1. tetragonal Zr2Pd2CuAuIn2 [P-4m2, no. 115]: r2SCAN zirconium 4d occupation number per atom 3.1, DOS-weighted average of E − E_F over occupied Zr 4d states -2.50 eV, palladium 4d occupation number per atom 9.3, DOS-weighted average of E − E_F over occupied Pd 4d states -3.38 eV, copper 3d occupation number per atom 9.7, DOS-weighted average of E − E_F over occupied Cu 3d states -3.25 eV
2. orthorhombic Y-Cr-Fe compound YCr5Fe7 [Imm2, no. 44]: r2SCAN net magnetization 1.02 μ_B/atom
3. Ta2NbPd8 [C2/m]: r2SCAN density of states at the Fermi energy 0.58 per eV per atom
4. orthorhombic Zr-Pt-Au compound ZrPt5Au2 [Fmmm, no. 69]: r2SCAN ω_p 3.24 eV, r.m.s. Fermi speed 4.05 ×10⁵ m/s, product of resistivity and mean free path 20.7 ×10⁻¹⁶ Ω m², minimum plasma energy ħω_p 2.62 eV, ω_p,max 3.65 eV, resistivity–mean free path product along the best axis 17.8 ×10⁻¹⁶ Ω m²
5. trigonal Ba-Mg-Au-Zn compound BaMgAu2Zn2 [P-3m1, no. 164]: r2SCAN bulk modulus B 62 GPa
6. monoclinic sodium calcium scandium telluride NaCa2ScTe4 [P2/m, no. 10]: r2SCAN+rVV10 shifted to the HSE06 gap long-wavelength index of refraction 2.69, electronic part of the relative permittivity (ε_el) 7.21, 589 nm refractive index 3.13, optical anisotropy Δn in the long-wavelength limit 0.148, optical birefringence at 589 nm 0.413, E_onset (direct absorption, α = 1/μm) 2.22 eV
7. orthorhombic LiPmGeO4 [Pbcn, no. 60]: r2SCAN minimum germanium–oxygen bond distance d_min 1.75 Å, minimum lithium–oxygen bond distance d_min 1.98 Å, minimum promethium–oxygen bond distance d_min 2.35 Å
8. trigonal cesium sodium technetium bromide CsNaTcBr6 [P-31c, no. 163]: r2SCAN+rVV10 m_e* 13.00 m_e
9. tetragonal Ce2CrIrP2O2 [P-4m2, no. 115]: r2SCAN size of the spin moment per cerium atom with spin-orbit interaction included 0.57 μB, size of the spin moment per chromium atom with spin-orbit interaction included 2.47 μB, total spin magnetic moment with spin-orbit coupling 3.66 μB per formula unit
10. EuO [Fm-3m]: r2SCAN normalized volume derivative of the magnetic moment, (V/M)(dM/dV) 0.05, K 105 GPa; vs experiment: bulk modulus = 110 GPa
11. monoclinic BiGa2BO6 [C2/c, no. 15]: r2SCAN shifted to the HSE06 gap E_onset (direct absorption, α = 1/μm) 4.82 eV, calculated absorption onset energy minus bandgap 0.46 eV, E_onset (direct absorption, α = 10/μm) 5.03 eV, direct-transition absorption coefficient α(589 nm) 0.00 per μm, theoretical maximum power conversion efficiency of a 0.5 μm thick solar cell from direct absorption 0.0 %
12. tetragonal lanthanum nickel platinum nitride La2NiPtN [P4/mmm, no. 123]: r2SCAN lanthanum 5d occupation number per atom 1.9, DOS-weighted average of E − E_F over occupied La 5d states -2.91 eV, lanthanum 4f occupation number per atom 0.2, DOS-weighted average of E − E_F over occupied La 4f states -2.46 eV, nickel 3d occupation number per atom 8.6, DOS-weighted average of E − E_F over occupied Ni 3d states -2.19 eV